Mn2CoSb (F-43m): theory against experiment

Lattice constant a
- experiment: 5.904 Å (polycrystal, powder XRD)
- calculated, DFT-PBEsol: 5.899 Å

Net moment
- experiment: 0.98 μB (saturation moment per atom, polycrystal, 5 K, SQUID)
- calculated, DFT-PBEsol: 1.001 μB/atom
- calculated, DFT (LDA): 1.002 μB/atom
- calculated, DFT-PBE: 1 μB/atom
- calculated, SCAN+rVV10: 1 μB/atom
- calculated, DFT (r2SCAN): 0 μB/atom
- calculated, PBEsol+SOC: 1 μB/atom
- calculated, vdW-DF-cx: 1 μB/atom